Computed values

compound & space group & case & functional & remark & computed bandgap [eV] & experiment \\
\hline
GeCO₄ & P1 & - & DFT-r2SCAN & - & 4.76 & - \\
NiCo₂Fe₃ (1 1 0) surface & P4/mmm & 4.0-Å-thick slab & DFT-PBEsol & - & 0.00 & - \\
BaZrTe6 & Amm2 & sheet, 1 layer & vdW-DF-C09 & - & 0.00 & - \\
TaGeC₂ (10-10) surface & P6₃mc & 8.4-Å-thick slab & DFT-PBE & - & 0.00 & - \\
Ni₂Fe₃ (10-11) surface & R-3m & 9.9-Å-thick slab & DFT-r2SCAN & - & 0.00 & - \\
Mg2CdHg2S2Te3 & Cm & - & DFT-r2SCAN & - & 0.91 & - \\
TiSiC₂ (10-10) surface & P6₃mc & 11.2-Å-thick slab & DFT-PBE & - & 0.53 & - \\
Ti2CoCu & P21/m & (010) surface, 4.5 Å film & DFT-r2SCAN & - & 0.00 & - \\
AgP₂BiSe₆ & R-3 & - & PBE0@PBE & doubtful: the k-mesh, or the interpolation on it, may be too coarse & 2.48 & band gap 1.6 eV (an indirect gap, at 20 K, by optical transmission, on a thin flake) \\
Mo₂W₂S₅Se₃ & Cm & atomically thin sheet, 1-layer & HSE06@PBE & - & 2.22 & - \\
Al₂GaPAs₂ & P3m1 & - & HSE06@PBE & - & 1.97 & - \\
B2NP & P3m1 & (11-20) surface, 5.8 Å film & HSE06@PBE & - & 1.61 & - \\
BiSrO₂Cl & Cmcm & - & PBE0 & - & 5.23 & band gap 3.5 eV (powder) \\
AlNi & - & (110)-oriented slab, ca. 14 Å thick & DFT-PBE & - & 0.00 & - \\
alpha-SnO & P4/nmm & atomically thin sheet, 1-layer & PBE+D3(BJ) & - & 3.03 & SnO (P4/nmm): optical gap 4.2 eV (nanostructure, 1 layer, electron energy-loss onset) \\
monoclinic ZrO₂ (0 0 1) surface & P2₁/c & 8.0-Å-thick slab & DFT (LDA) & - & 3.79 & bulk ZrO2 (monoclinic, P21/c): band gap 5.83 eV (direct) \\
Ta₂LiS₄ & P-3m1 & - & LDA (VWN) & - & 0.00 & - \\
InPd₃Au & Cm & - & PW91 & - & 0.00 & - \\
Si₂C (0 0 1) surface & Fd-3m & 4.0-Å-thick slab & DFT-PBEsol & - & 0.00 & - \\
VTa₅C₆ & C2/m & - & DFT-PBE & - & 0.00 & - \\
MnOF & Pnma & atomically thin sheet, 1-layer & rev-vdW-DF2 & - & 0.00 & - \\
CaFe2PAs & I4mm & (100) surface, 5.8 Å film & DFT-PBE & doubtful & 0.00 & - \\
tetragonal PtS & - & - & WC & - & 0.38 & optical gap 0.8 eV (300 K, direct) \\
Ti (1 1 1) surface & Fm-3m & 4.7-Å-thick slab & DFT-PBE & - & 0.00 & bulk Ti (P63/mmc): band gap 0 eV (a metal, no gap) \\